[TASK] FeGa4Al in I4/mcm, +3% uniaxial strain parallel to [110]: calculated energy gap = 0.0 eV
[HSE] RbK4AgAs2 in R-3m: calculated energy gap = 1.2 eV
[SCAN0] ReSTe in F-43m, +1.5% uniaxial strain parallel to [110]: calculated energy gap = 1.1 eV
[HISS+SOC] Hf2Ge in I4/mcm: calculated energy gap = 0.0 eV [measured: band gap = 0 eV (metallic, no gap)]
[HSE03] half-Heusler UPtSn: calculated energy gap = 0.0 eV
[HSE] Ir2Ni in Cmmm: calculated energy gap = 0.0 eV
[HSE] Cu2Al3 in P-3m1, +1.6% equibiaxial strain in (10-10): calculated energy gap = 0.0 eV
[HSE] NiSbSe4 in C2/m, pressurized to 2 GPa: calculated energy gap = 0.0 eV
[TM] Sc4Y3Te in Cmmm: calculated energy gap = 0.0 eV
[evGW0@r²SCAN] S in Pnnm, +3% biaxial strain in (001), no Poisson relaxation: calculated energy gap = 4.1 eV [measured: unstrained S (Fddd): band gap = 2.6 eV (300 K)]
[DD-PBE0] Al2TiO5 in Pnnm: calculated energy gap = 6.8 eV
[HSE] La2Ni2O5 in C2/c, pressurized to 2 GPa: calculated energy gap = 2.3 eV
[GW (G0W0 from r²SCAN)] AlCl3 in P21/c, at 8 GPa: calculated energy gap = 6.5 eV
[DFT-LDA] CsK2AsO4 in I-42m, +0.5% uniaxial strain parallel to [110]: calculated energy gap = 3.3 eV
[r²SCAN] NiAuSn8 in C222, -3% biaxial strain in (001), no Poisson relaxation: calculated energy gap = 0.0 eV
[HSE12s] Mn2Co3Si in P63/mmc: calculated energy gap = 0.0 eV